We ran PET-OMat-S (machine-learned potential) on Pb5S4Te (R-3m, no. 166) (+2% equibiaxial strain in (11-20), other strain components zero) (remark: without LO-TO splitting) and found that its ω_max(Γ) is 214 cm⁻¹.

When CuAl2-type Ta2Ni (I4/mcm, no. 140) (under biaxial strain of -1.5% in the (001) plane) is calculated with EAM (force field), the min. optical phonon freq. at Γ (imag. as negative) is 69.87 cm⁻¹.

We ran WC on Sc2NiPtSb2 (P-4m2) and found that its mixing enthalpy with respect to F-43m ScPtSb and F-43m ScNiSb is 14.82 meV atom⁻¹.

When Mg3Y6Al2In (Immm) is calculated with WC, the DOS near E_F (about ±0.4 eV) is 0.648 states/eV per atom.

When Mg2Cd2STe3 (Cm, no. 8) (1 GPa) is calculated with DFT-PBEsol (remark: doubtful), the static dielectric constant κ is 9.3.

When SnTi2S2Se4 (C2) is calculated with r²SCAN+rVV10, the E_f is -1.03 eV atom⁻¹.

We ran LAK on AgCuZnPbSe4 (I-4, no. 82) (remark: doubtful: it includes the strain energy of another functional's geometry) and found that its E_f is -0.41 eV atom⁻¹.

We ran DFT-HSE06 on NaHgSbSe4 (I-4) (on the lattice of NaHgSbS4) (remark: without LO-TO splitting) and found that its ω_max(Γ) is 270 cm⁻¹.

We ran DFT-HSE06 on ScAlN2 (Cmmm, no. 65) and found that its highest zone-center phonon frequency of the computed cell is 799.8 cm⁻¹.

We ran DFT-PBEsol on CaIn3 (Pm-3m, no. 221) (remark: without LO-TO splitting) and found that its ω_max(Γ) is 184 cm⁻¹.

We ran MACE-MPA-0 (machine-learned potential) on TiAuAl (Immm, no. 71) and found that its K_0 is 114 GPa.

When TiTa2NbC4 (P4/mmm) is calculated with SevenNet-l3i5 (machine-learned potential), the E_f is -0.70 eV atom⁻¹.

When Li2TlGaTe4 (I-4, no. 82) (under uniaxial strain of -1% in the [001] direction) is calculated with DFT-PBEsol, the strain energy per atom is 0.183 meV atom⁻¹ and the axial stress under uniaxial loading (tensile positive) is -0.184 GPa.

We ran DFT-PBEsol on Hf4AgZnN2 (P-6m2, no. 187) (remark: without LO-TO splitting) and found that its ω_max(Γ) is 545 cm⁻¹.

We ran PET-MAD-S 1.6+D3(BJ) (machine-learned potential) on YPdP (F-43m) and found that its V/N is 20.2 A^3/atom.

We ran DFT-r2SCAN on NaBiS2 (R-3m) (on the lattice of NaBiSe2) and found that its min. optical phonon freq. at Γ (imag. as negative) is 22.71 cm⁻¹, its one-third of the trace of the high-frequency dielectric tensor is 7.449 and its mean long-wavelength refractive index is 2.729.

We ran DSH on Te4Sb3AsCl4 (Cm, no. 8) and found that its calculated smallest direct gap is 1.247 eV.

When BaBe2Sb2 (I4/mmm, no. 139) is calculated with MACE-MPA-0 (machine-learned potential), the arithmetic mean of the Voigt and Reuss shear moduli is 10.04 GPa, the isotropic Young's modulus in the Voigt–Reuss–Hill (VRH) scheme is 28.43 GPa, the elastic constant C11 is 101.9 GPa, the elastic constant C12 is 26.68 GPa, the elastic constant C13 is 45.07 GPa and the elastic constant C33 is 68.40 GPa.

When Al2SSe2 (Imm2) is calculated with HSE06+D3(BJ), the calculated bandgap is 3.21 eV.

When BaCaBi2O4I2 (Amm2, no. 38) is calculated with DFT-r2SCAN, the static dielectric constant κ is 14.3.

When cubic MnZrF6 (Fm-3m, no. 225) (under biaxial strain of +0.5% in the (001) plane) is calculated with DFT-HSE06 (remark: without LO-TO splitting), the ω_max(Γ) is 637 cm⁻¹.

We ran SevenNet-l3i5 (machine-learned potential) on PbSnSTe (C2/m) and found that its K_0 is 44 GPa.

We ran MS2 on NaRhSe2 (P-3m1, no. 164) and found that its effective mass of electrons is 0.32 m₀.

When AuCu4Sn3 (Pmm2, no. 25) is calculated with HISS+SOC, the DOS near E_F (about ±0.4 eV) is 0.315 states/eV per atom.

When SiBiSe3 (R-3) is calculated with HSE12, the calculated bandgap is 1.52 eV.

We ran TASK on Sr2AuP (R3m, no. 160) (remark: doubtful) and found that its harmonic mean of the directional hole effective masses is 1.688 m₀.

We ran DFT-r2SCAN on Ta3Nb4 (I4/mmm, no. 139) (-2.4% equibiaxial strain in (001), other strain components zero) and found that its min. optical phonon freq. at Γ (imag. as negative) is 39.52 cm⁻¹.

When TiCoGe (P-62m, no. 189) (under biaxial strain of +2.4% in the (0001) plane) is calculated with WC, the calculated bandgap is 0.00 eV.

When ZnO (under biaxial strain of -1.2% in the (10-10) plane) is calculated with rigid-ion Morse (force field) (remark: without LO-TO splitting), the ω_max(Γ) is 665 cm⁻¹. Experimentally, unstrained ZnO (P63mc) has a highest zone-centre phonon of 551.7 cm⁻¹ (single crystal, 10 K, inelastic neutron scattering).

We ran SevenNet-0+D3(BJ) (machine-learned potential) on MgCdZn4Se2Te4 (C222, no. 21) (sheared by +3.6% between the [100] and [010] axes) and found that its strain energy per atom is 1.912 meV atom⁻¹ and its shear stress σ_s is 0.593 GPa.

When CaN6 (P21/m, no. 11) is calculated with SCAN+rVV10, the V/N is 12.7 A^3/atom.

We ran HISS on MnFeB2 (Amm2) (+3% biaxial strain in the (001) plane) and found that its V/N is 9.2 A^3/atom.